Simulation summary

Crystal	Symmetry	Case	Theory	Remark	Result	lab value
NbTbBa2O6	I4/m	-	r2SCAN meta-GGA	-	density 6.80 g/cc	-
Al3Ni2La	Cmcm	-	r2SCAN meta-GGA	-	formation enthalpy -0.65 eV atom⁻¹	-
Zr6O2N	Pnnm	-	r2SCAN meta-GGA	-	density 6.84 g/cc; E_compound − E_competing phases 20 meV per atom; energy of cohesion 6.72 eV atom⁻¹; density of states at the Fermi level 0.50 per eV per atom	-
α-AuTi	-	-	r2SCAN meta-GGA	-	G-modulus 69 GPa; E 180 GPa	-
Ni5Ge3	C2/c	H interstitial (H_{i})	r2SCAN meta-GGA	-	binding energy of an extra hydrogen atom to the host lattice -0.35 eV; relaxation volume of one H interstitial 3.2 Å^3; change in total magnetic moment of the cell on adding one H atom 0.00 Bohr magnetons	-
K3IrO4	P2/c	-	r2SCAN meta-GGA	-	calculated bandgap 0.06 eV	-
Ti2N2F	I4/mmm	-	r2SCAN meta-GGA	-	bulk modulus B 223 GPa	-
Pd3Ca2Ge	R-3m	-	r2SCAN meta-GGA	-	G-modulus 36 GPa; E 96 GPa	-
Ag2Gd	I4/mmm	-	r2SCAN meta-GGA	-	G-modulus 28 GPa; E 76 GPa	-
(0001) SnLi2N2 surface	P-3m1	-	r2SCAN+rVV10	-	ionization potential 2.95 eV	-
Sc2SnO2	I4/mmm	-	r2SCAN meta-GGA	-	bulk modulus B 80 GPa	-
WMnMg2O6	R3	-	r2SCAN+U+rVV10	-	V/N 10.8 A^3/atom	-
CuLaO3	Pm-3m	-	r2SCAN+U	-	V/N 11.4 A^3/atom	CuLaO3 (P4/mmm): volume = 11.59 Å³/atom (diffraction)
Sc2PtGe	P21/m	interstitial H	r2SCAN meta-GGA	-	binding energy of an extra hydrogen atom to the host lattice 0.02 eV; relaxation volume of one H interstitial 4.1 Å^3; change in total magnetic moment of the cell on adding one H atom 0.00 Bohr magnetons	-
VSn7O16	C2	-	r2SCANh	the magnetic order is undecided	magnetization M 0.04 μ_B/atom	-
YAl3C3	P63/mmc	-	r2SCAN+rVV10	-	G-modulus 147 GPa; E 343 GPa	-